cubic Lu₄C₃ (lutetium carbide) (#220) / HSE / theoretical minimum direct band gap 1.230 eV
tetragonal GaAl₂BN₄ (#82), at 3 GPa / HSE / theoretical minimum direct band gap 4.373 eV
tetragonal CdHgS₂ (cadmium mercury sulfide) (#122), +1.5% biaxial strain in the (100) plane, other dimensions held / r²SCAN / theoretical minimum direct band gap 0.562 eV
orthorhombic Cs₂KNaOI₂ (#71), -2.4% biaxial strain in the (001) plane / B3LYP+SOC / theoretical minimum direct band gap 3.240 eV
tetragonal LaSi₂TaO₈ (#119) / GW (G₀W₀@r2SCAN) / theoretical minimum direct band gap 5.024 eV
orthorhombic LuTiNO₂ (#24), on the lattice of LaTiNO2 / HLE17 / theoretical minimum direct band gap 1.670 eV
orthorhombic SiO₂ (silicon dioxide) (#72) / HSE / theoretical minimum direct band gap 7.772 eV [experiment: SiO2 (P42/mnm): optical gap = 8.75 eV (single crystal, 290 K, optical absorption threshold)]
orthorhombic Pb₃CdSSe₃ (#44), +1% biaxial strain in the (001) plane / HSE / theoretical minimum direct band gap 1.606 eV
tetragonal CsRb₂TeF (#123) / PBEsol+D3(BJ) / theoretical minimum direct band gap 2.177 eV
LaTe2 (C2/m) / HSE / theoretical minimum direct band gap 1.467 eV
trigonal CsKRb₂Te₂ (cesium potassium rubidium telluride) (#164) / DD-RSH-CAM / theoretical minimum direct band gap 2.988 eV
rhombohedral MgCdZn₃S₅ (magnesium cadmium zinc sulfide) (#160), +2% biaxial strain in the (0001) plane / HSE / theoretical minimum direct band gap 2.880 eV